Computed values

- Sc2Sb2Se3Te3 (#8), two-dimensional structure, 1 ML: HSE06+D3(BJ) calculated band gap 1.2 eV
- Sr3SiO (Pnma), (001) surface, 14.1 Å film: r²SCAN+D4 calculated band gap 0.2 eV [expt.: Sr3SiO (Pnma): optical gap = 0.84 eV (from a Tauc plot for a direct gap, at room temperature, by diffuse reflectance, on a pressed powder)]
- ReO3-type uranium(VI) oxide: HISS calculated band gap 4.0 eV [expt.: band gap = 2.17 eV (experimental value quoted from Idriss)]
- As3Se4 (#166), two-dimensional structure, 2 monolayers: rev-vdW-DF2 calculated band gap 0.0 eV
- Hg6AsP3Cl4 (P1): GW (G₀W₀@r²SCAN) calculated band gap 2.0 eV
- CsTl3Cd2Ti2O8 (#81): r²SCAN50+SOC calculated band gap 5.9 eV
- Cs2BeO2 (#12): DFT (PBEsol) calculated band gap 2.6 eV
- BaPbTa15O32 (#146): HSEsol calculated band gap 0.0 eV
- YbB12 (ytterbium dodecaboride) (#225): TASK (remark: 4f levels left out) calculated band gap 0.0 eV [expt.: band gap = 0.01 eV (cubic UB12-type, high-resolution photoemission spectroscopy)]
- TiTa2Ge6(001) surface (#21), slab thickness = 6.7 Å: r2SCAN meta-GGA calculated band gap 0.0 eV
- Ti2TaNbN4(100) surface (#139), slab thickness = 10.8 Å: r²SCAN+SOC calculated band gap 0.0 eV
- ordered Ba0.5Ca0.5As(11-20) surface (#187), slab thickness = 11.8 Å: HSE06 hybrid DFT calculated band gap 0.2 eV
- PoGa2Se4(100) surface (#87), slab thickness = 11.3 Å: HSE06 hybrid DFT calculated band gap 1.8 eV
- LuHCl (#166), two-dimensional structure, 2 monolayers: HSE06+D3(BJ) calculated band gap 0.0 eV
- Al3In2As2Sb3 (#8): GW (G₀W₀@HSE06) calculated band gap 1.5 eV
- Nb (niobium metal), (111)-oriented film, approximately 11 Å thick, with Ti on the outermost Nb sites: r2SCAN meta-GGA calculated band gap 0.0 eV
- InGaSe3 (#12): HSE06+D3(BJ) calculated band gap 1.5 eV
- Ce2U2B3C5 (#25): optB86b-vdW calculated band gap 0.0 eV
- Na4SnSe4(001) surface (#114), slab thickness = 10.9 Å: HSEsol calculated band gap 2.6 eV [expt.: bulk Na4SnSe4 (tetragonal): band gap = 2.17 eV (single crystal)]
- Pd2Au8Ag(100) surface (#12), slab thickness = 14.0 Å: optB88-vdW calculated band gap 0.0 eV
- Ag3Ga2(10-11) surface (#148), slab thickness = 12.0 Å: MS-PBEl calculated band gap 0.0 eV
- NiAl5(110) surface (#123), slab thickness = 3.9 Å: HLE17 calculated band gap 0.0 eV
- MgCdSTe (#26): DFT-LDA calculated band gap 1.2 eV
- Zr4Al(001) surface (#87), slab thickness = 8.5 Å: HSE06 hybrid DFT calculated band gap 0.0 eV
- InGa2AlO6 (C2/c), (100) surface, 9.3 Å film: vdW-DF2 calculated band gap 2.5 eV
- B19 MoRh (Pmma), (100) surface, 13.1 Å film: HSE06 hybrid DFT calculated band gap 0.0 eV [expt.: bulk MoRh (phase not stated): band gap = 0 eV (a metal, no gap)]
- BaPd2InAl(100) surface (#129), slab thickness = 4.6 Å: DFT (PBEsol) calculated band gap 0.0 eV
- MgYPdAg (F-43m), (110) surface, 21.6 Å film: HSE06 hybrid DFT calculated band gap 0.0 eV
- Pd7CuAs2(100) surface (#139), slab thickness = 7.9 Å: HSE06 hybrid DFT calculated band gap 0.0 eV
- Cs2Pd3S4(110) surface (#69), slab thickness = 5.4 Å: r2SCAN meta-GGA calculated band gap 0.3 eV
- UBi2 (uranium dibismuthide) (#129): HSE06 hybrid DFT (remark: not the ground state) calculated band gap 0.0 eV [expt.: band gap = 0 eV (a metal, no gap)]
- Cs2MnI6 (Fm-3m): HSE06 hybrid DFT calculated band gap 0.0 eV